Within GLLB-SC, Al₅BN₆ [P31m] is found to have a calculated E_gap of 6.91 eV. GaAl₃P₂As₂ [Amm2] (under 6 GPa pressure) was studied in DFT (r2SCAN), where its volume per atom equals 20.3 Å3/atom. Sc₃Pb [P6₃/mmc] was studied in r²SCAN+rVV10, where its density of states within about 0.2 eV of the Fermi energy equals 1.783 states/eV per atom. HgTe [P3₂21] (+2.4% shear deformation between [11-20] and [0001]) was studied in DFT (r2SCAN), where its minimum optical phonon frequency ω_min at the Γ point (imaginary modes negative) equals 20.64 1/cm. CdHg₃ZnTe₅ [R3m] was studied in Stillinger-Weber (force field), where its incompressibility equals 45 GPa. Within DFT (PBEsol), zinc-blende InBi is found to have a volume per atom of 38.0 Å3/atom. In experiments on InBi (P4/nmm), the volume is 29.88 Å³/atom (diffraction). Ra3SrS4 [Cmmm] was studied in HSE06+BSE, where its refractive index n at 589 nm with electron-hole interaction equals 2.371. Within r²SCAN+SOC, InAlB₂Sb₃P [Pmm2] is found to have a density of states within about 0.4 eV of the Fermi energy of 0.194 states/eV per atom and a formation energy referenced to the Pmm2 phases of InAlB₂P₄ and InAlB₂Sb₄ of 34.04 meV per atom.